According to PET-OMAD-S (machine-learned potential), trigonal In₄GaAs₃N₈ (space group P3m1) has a volume of 14.5 Å³/atom.
At the HSE06@PBE level, HfZrSe4 (space group P-3m1) (+2.25% biaxial strain in the (0001) plane, other dimensions held) shows a calculated band gap of 1.10 eV.
According to DFT-PBEsol, a 2D slab of ReSSe has a work function of 4.29 eV.
When LiCaAlF6 (P-31c) is measured, the optical gap is 11.07 eV (VUV absorption edge at 112 nm). According to DFT (LDA), LiCaAlF6 (space group P-31c) has a calculated smallest direct gap of 7.334 eV.